{"compound": "C18H10Cl2Sb2O4", "space_group": "P21/c, No. 14", "method": "r2SCAN+D3(BJ)", "remark": "without LO-TO splitting", "highest phonon wavenumber at q = 0 (without LO–TO splitting) [cm⁻¹]": 3405}
{"compound": "Ge2MgSSe2", "space_group": "P-3m1", "method": "PET-MAD-S 1.6 (machine-learned potential)", "remark": "without LO-TO splitting", "highest phonon wavenumber at q = 0 (without LO–TO splitting) [cm⁻¹]": 275}
{"compound": "Si", "space_group": "C2/m, No. 12", "method": "DFT (PBEsol)", "remark": "without LO-TO splitting", "highest phonon wavenumber at q = 0 (without LO–TO splitting) [cm⁻¹]": 531, "experiment": "Si (diamond cubic, Fd-3m): highest zone-centre phonon 520 cm⁻¹ (single crystal, micro-Raman)"}
{"compound": "PtNi4", "space_group": "Immm, No. 71", "method": "MACE-MPA-0 (machine-learned potential)", "remark": "without LO-TO splitting", "highest phonon wavenumber at q = 0 (without LO–TO splitting) [cm⁻¹]": 236}